Calculated properties

[r²SCAN] orthorhombic CsO3Cl (space group Pnma), (001) in-plane biaxial strain of +2.4%: electron effective mass = 2.07 mₑ
[GFN1-xTB (tight binding)] tetragonal ordered PbS0.2Te0.8 (space group I4/mmm): c44 = 12.75 GPa
[PBEsol] trigonal SnGe2SeTe2 (space group P3m1): mean atomic volume = 26 Å³ per atom
[PET-MAD-S 1.6 (machine-learned potential)] rhombohedral MgHgZn3Te5 (space group R3m): ΔEf = -0.6 eV per atom
[r²SCAN] trigonal Co2NiSi6 (space group P-3m1): average DOS within approximately ±0.2 eV of the Fermi level = 0.212 states/eV per atom
[RPBE] CaCdSn2 (space group P4/mmm), +2.4% biaxial strain in the (001) plane, other dimensions held: calculated electronic band gap = 0.0 eV
[PBE+D3(BJ)] rhombohedral Bi2Sb2Se3Te3 (space group R3m), -1% axial strain in the [1-100] direction (remark: doubtful: the gap is so narrow that the bands may be inverted): hole conductivity effective mass (directional harmonic mean) = 0.173 mₑ
[HSE06] Mn2PCl (space group P3m1), spins ferromagnetic: calculated electronic band gap = 0.0 eV
[PET-OMAD-S+D3(BJ) (machine-learned potential)] CuPt-ordered In2PAs (space group R3m), +3% biaxial strain in the (0001) plane: E_strained − E_unstrained = 18.37 meV atom⁻¹, mean biaxial stress (tension positive) = 3.561 GPa
[r²SCAN] alpha-germanium nitride (remark: doubtful): hole conductivity effective mass (directional harmonic mean) = 1.371 mₑ
[AM05] α-CsCl (space group Pm-3m), +0.75% biaxial strain in the (001) plane: mean atomic volume = 36 Å³ per atom; vs measured: unstrained CsCl (Pm-3m): volume 35.04 Å³/atom (diffraction)
[revPBE] VSSe, sheet, on the lattice of MoSSe (remark: doubtful): ionization potential = 5.2 eV